formula, space group, system, experiment, functional, remark, result
tetragonal WSi2, I4/mmm, -, "a = 3.218, c = 7.9 Å (tetragonal)", GGA-PBE, -, lattice constant c 7.866 angstrom
rocksalt YS, Fm-3m, -, a = 5.466 Å (NaCl type), B3LYP, -, lattice constant a 5.577 angstrom
NdPt2, Fd-3m, -, volume 18.98 Å³/atom (diffraction), optB88-vdW, -, volume 19.8 Å3/atom
ThOS, P4/nmm, -, -, r²SCAN, -, ΔHf -3.36 eV per atom
Fe2P, P-62m, -, -, revPBE+D3, -, C33 340 GPa; C44 133 GPa; C66 112 GPa
SrCu2O2, I4_1/amd, -, -, vdW-DF2, -, volume 16.2 Å3/atom
hexagonal MnPtGa, P6_3/mmc, -, "a = 4.331, c = 5.574 Å (300 K, neutron powder diffraction)", BEEF-vdW, -, lattice constant a 4.384 angstrom; lattice constant c 5.604 angstrom
farringtonite Mg3(PO4)2, -, -, "a = 5.075, b = 8.236, c = 8.831 Å (powder XRD, on the paper's own axes)", vdW-DF2, -, lattice constant a 5.152 angstrom; lattice parameter b 8.368 angstrom; lattice constant c 8.976 angstrom; unit-cell angle β 120.63 deg
danburite (CaSi2B2O8), -, -, -, B3LYP, -, theoretical minimum direct energy gap 7.86 eV
monoclinic MgWO4, -, geometry optimized with r2SCAN, -, diffusion Monte Carlo, -, cohesive energy E_coh 6.00 eV per atom
orthorhombic Ag2CrO4, -, -, "band gap 1.82 eV (orthorhombic, powder, UV-vis diffuse reflectance)", PBE0, -, theoretical electronic band gap 3.68 eV
Y3Al5O12 garnet, -, -, "shear modulus 113 GPa, Young's modulus 290 GPa (garnet, ceramic), Poisson's ratio 0.24, C11 334 GPa (garnet, single crystal, 300 K), C12 106.4 GPa (single crystal)", vdW-DF2, -, aggregate shear modulus 102 GPa; polycrystalline elastic modulus E 253 GPa; polycrystalline Poisson's ratio ν 0.239; C11 292 GPa; C12 96.3 GPa; C13 96.3 GPa
weissbergite (TlSbS2), P-1, -, "smallest direct gap 1.69 eV (300 K, reflectivity)", BLYP, -, theoretical minimum direct energy gap 1.76 eV
diopside (CaMgSi2O6), -, -, "refractive index 1.685 (diopside, single crystal, at 589 nm, mean of the principal indices), size of the birefringence 0.03 (diopside, at 589 nm)", GGA-PBE, "of the electrons alone, at long wavelengths", refractive index n 1.73; optical anisotropy Δn 0.0413
defect chalcopyrite HgGa2Se4, -, -, -, revPBE+D3, -, volume 25.0 Å3/atom
K3SmGa3B12S12I, P6322, -, "a = 12.921, c = 9.318 Å (293 K, diffraction)", rev-vdW-DF2, -, lattice constant a 12.874 angstrom; lattice constant c 9.288 angstrom